pseudobrookite Fe$_{2}$TiO$_{5}$ by hybrid DFT (HSE06) → theoretical E$_{g}$ (direct) 3.54 eV; vs expt.: Fe2TiO5 (alloy, Cmcm): smallest direct gap = 2.16 eV (diffuse reflectance)
YNaP4O12 (space group Cc, No. 9) by r2SCAN+rVV10 → D$_{calc}$ 3.22 g cm⁻³, E$_{coh}$ 5.67 eV/atom
ScAsS (space group No. 62) by DFT (r2SCAN) → D$_{calc}$ 4.62 g cm⁻³, E$_{compound}$ − E$_{competing}$ phases 55 meV atom⁻¹, E$_{coh}$ 4.80 eV/atom, DOS at the Fermi level 0.01 per eV per atom
Sc$_{2}$GeTe$_{4}$ (space group No. 12), temperature: 300, carriers: electrons, doping: 19 by strained cells' stresses (r2SCAN+rVV10) → longitudinal elastic constant c$_{l}$ (input to AMSET) 76 GPa
AgAl$_{3}$Sb$_{2}$Te$_{2}$ (001) surface (space group No. 115) by DFT (r2SCAN) → ionization potential (IP) 5.23 eV
LuYO$_{2}$(O$_{2}$) (space group No. 8) by DFT (r2SCAN) → a-axis lattice thermal conductivity at 300 K (r2SCAN, phonon BTE) 17.86 W/mK, lattice thermal conductivity along the b axis at 300 K (BTE, r2SCAN) 16.75 W/mK, c-axis lattice thermal conductivity at 300 K from the Boltzmann transport equation with r2SCAN 12.53 W/mK, phonon mean-free-path at a normalised accumulated thermal conductivity of 0.5 at 300 K (Peierls–Boltzmann equation, r²SCAN) 55.6 nm, κ$_{L}$ (avg., isotopically pure, 300 K, r2SCAN-BTE) 15.72 W/mK, Γ$_{4ph}$/Γ$_{total}$ of heat-carrying phonons at 300 K (r2SCAN, BTE) 2.8 %
Sn4Se3S (space group Pmn21) by r2SCAN+rVV10 → formation enthalpy -0.44 eV/atom
Ga$_{2}$TiO$_{5}$ (011) surface (space group No. 63) by r2SCAN+rVV10 → surface formation energy 1.04 J/m2
In$_{7}$GaO$_{12}$ (space group No. 15) by Boltzmann equation in r2SCAN → relative coherence contribution to the lattice thermal conductivity at 300 K (BTE, r2SCAN) 8.72 %, max-to-min anisotropy ratio of the phonon thermal conductivity at 300 K from r²SCAN BTE calculations 1.11, smallest principal value of the lattice thermal conductivity tensor at 300 K from the Boltzmann transport equation with r²SCAN 8.71 W/mK, average relative linewidth ⟨Γ/ω⟩ at 300 K from the r2SCAN phonon Boltzmann equation 1.97 %, lattice thermal conductivity (κ$_{xx}$ + κ$_{yy}$ + κ$_{zz}$)/3 at 300 K in r2SCAN 9.12 W/mK
YCuIn$_{2}$ (space group No. 139) by r2SCAN+rVV10 → cell volume per atom 21.0 Å³ per atom
CsCl-type TlI (space group No. 221) by r2SCAN, on the structure from PBE0, of the electrons alone, at long wavelengths → refractive index from the r2SCAN meta-GGA 2.473, r2SCAN birefringence 0.000; vs expt.: refractive index = 2.78 (CsCl type, at 589 nm, approximate)
Sc$_{4}$GeS$_{3}$ (100) surface (space group No. 139) by DFT (r2SCAN) → surface formation energy 0.68 J/m2
TiCu$_{2}$P (space group No. 141) by DFT (r2SCAN) → cell volume per atom 12.7 Å³ per atom
Ba2ThSe4 (space group Pbam) by r2SCAN+rVV10 → modulus of rigidity 21 GPa, modulus of elasticity in tension 54 GPa
Fe$_{4}$AlSi$_{3}$ (space group No. 146) by DFT (r2SCAN) → formation enthalpy -0.26 eV/atom
tetragonal SmNi2As2 (space group P4/nmm, No. 129), (112) facet, spin-paired calculation by DFT (r2SCAN) → surface formation energy 1.01 J/m2
LiCo(PO$_{4}$)(OH) (space group No. 2), (110) face, non-spin-polarized by r2SCAN+U → surface formation energy 1.14 J/m2
Fe$_{7}$Co (10$\bar{1}$1) surface (space group No. 166) by DFT (r2SCAN) → surface formation energy 2.69 J/m2
LiHo$_{3}$Ge$_{2}$O$_{8}$F$_{2}$ (space group No. 15) by hybrid DFT (HSE06) (remark: 4f levels left out) → theoretical energy gap 6.19 eV
Y$_{3}$Pd$_{2}$ (10$\bar{1}$0) surface (space group No. 148) by DFT (LDA) → surface formation energy 1.21 J/m2
CaSc$_{2}$O$_{4}$ (space group No. 62) by DFT (r2SCAN) → static dielectric constant κ 20.1
Sr$_{2}$RuNbO$_{6}$ (space group No. 14) by DFT (r2SCAN) → magnetic moment per atom 0.10 μ_B/atom
Mn$_{2}$Pt$_{5}$Zn (space group No. 123) by DFT (r2SCAN) → cell volume per atom 14.8 Å³ per atom
TaGe (space group No. 198) by anisotropic Eliashberg theory in r2SCAN → T$_{c}$ (anisotropic Eliashberg, r2SCAN) 0.0 K
Sr$_{3}$CaO$_{4}$ (space group No. 221) by DFT (r2SCAN) → formation enthalpy -3.00 eV/atom
Cs$_{2}$Na$_{2}$B$_{10}$O$_{17}$ (100) surface (space group No. 15) by DFT (r2SCAN) → ionization potential (IP) 5.74 eV
CdBeGe2N4 (space group I-4) by DFT (r2SCAN) → bulk modulus K 179 GPa
BaTb$_{2}$Se$_{4}$ (space group No. 62) by hybrid DFT (HSE06) (remark: 4f levels left out) → theoretical E$_{g}$ (direct) 2.14 eV
Rb$_{2}$Te$_{3}$ (space group No. 62) by strained cells' levels (r2SCAN, without spin-orbit coupling) → electron DP constant 1.7 eV
Rb$_{2}$Sn$_{2}$S$_{3}$ (space group No. 14), temperature: 300 by Boltzmann equation in r2SCAN+rVV10 → average κ$_{L}$ at 300 K (BTE, r2SCAN) 0.44 W/mK, smallest principal value of the lattice thermal conductivity tensor at 300 K from the Boltzmann transport equation with r²SCAN 0.34 W/mK, max-to-min anisotropy ratio of the phonon thermal conductivity at 300 K from r²SCAN BTE calculations 1.74, average relative linewidth ⟨Γ/ω⟩ at 300 K from the r2SCAN phonon Boltzmann equation 5.15 %, relative coherence contribution to the lattice thermal conductivity at 300 K (BTE, r2SCAN) 38.21 %
γ-P$_{3}$N$_{5}$ (100) surface (space group No. 44) by DFT (r2SCAN) → ionization potential (IP) 7.58 eV
Hf$_{2}$V$_{3}$Co (space group No. 166) by r2SCAN+rVV10 → modulus of rigidity 70 GPa, modulus of elasticity in tension 185 GPa